InCu3O2 in R-3m, (0001) surface, 9.7 Å film by DFT (LDA) -> density of states within about 0.2 eV of the Fermi energy 0.047 states/eV per atom
MgY2C2 in P-6m2, (11-20) surface plane, slab thickness = 3.7 Å by DFT-PBEsol -> density of states within about 0.2 eV of the Fermi energy 0.546 states/eV per atom
CoCu in P-6m2, (11-20) surface plane, slab thickness = 7.4 Å by DFT-PBEsol -> density of states within about 0.2 eV of the Fermi energy 1.144 states/eV per atom, largest atomic spin magnetic moment 1.846 μB
Fe2B in I4/mcm by DFT-r2SCAN -> density of states within about 0.2 eV of the Fermi energy 0.484 states/eV per atom, spin polarization around the Fermi energy -36.14 %, largest atomic spin magnetic moment 2.325 μB; vs expt.: ordered moment 1.9 μB (tetragonal CuAl2-type, for Fe)
rock-salt TiN in Fm-3m, (001) surface plane, slab thickness = 6.3 Å by DFT-r2SCAN -> density of states within about 0.2 eV of the Fermi energy 0.365 states/eV per atom
TiVO4 in I-4m2, (100) surface plane, slab thickness = 7.5 Å by DFT-PBE -> density of states within about 0.2 eV of the Fermi energy 0.348 states/eV per atom, spin polarization around the Fermi energy 70.67 %, largest atomic spin magnetic moment 0.775 μB
Ti2HfCN2 in Imm2, (010) surface plane, slab thickness = 4.3 Å by DFT-r2SCAN -> density of states within about 0.2 eV of the Fermi energy 0.472 states/eV per atom
TiO2, (001) film, about 9 Å thick, with Se for the outermost O by DFT (LDA) -> density of states within about 0.2 eV of the Fermi energy 0.501 states/eV per atom, spin polarization around the Fermi energy 50.92 %, largest atomic spin magnetic moment 0.439 μB
AuNiSn in I4/mmm, (001) surface, 12.5 Å film by DFT-PBEsol -> density of states within about 0.2 eV of the Fermi energy 0.680 states/eV per atom
CsCl-type ZrOs, (110) surface plane, slab thickness = 13.9 Å by WC -> density of states within about 0.2 eV of the Fermi energy 0.612 states/eV per atom
AuCuSb2, film, in (10-10) orientation,, thickness ≈ 11 Å, Pb substituted for the outermost Sb by DFT-PBE -> density of states within about 0.2 eV of the Fermi energy 0.309 states/eV per atom
RhCo in R-3m, (10-10) surface, 3.8 Å film by DFT-PBE -> density of states within about 0.2 eV of the Fermi energy 1.579 states/eV per atom, spin polarization around the Fermi energy -45.85 %, largest atomic spin magnetic moment 2.100 μB
RuNi in R-3m, (10-10) surface plane, slab thickness = 3.8 Å by DFT-PBE -> density of states within about 0.2 eV of the Fermi energy 2.147 states/eV per atom
FeB-type HfSi, (100) surface plane, slab thickness = 10.2 Å by DFT-PBE (remark: doubtful: the k-mesh, or the interpolation on it, may be too coarse) -> density of states within about 0.2 eV of the Fermi energy 0.502 states/eV per atom
La3Mg, (111) film, about 9 Å thick, with Ti for the outermost La by DFT-PBEsol -> density of states within about 0.2 eV of the Fermi energy 1.411 states/eV per atom, spin polarization around the Fermi energy 1.08 %, largest atomic spin magnetic moment 0.829 μB
L12 PtAu3 in Pm-3m, (111) surface, 9.3 Å film by DFT-PBE (remark: doubtful) -> density of states within about 0.2 eV of the Fermi energy 0.440 states/eV per atom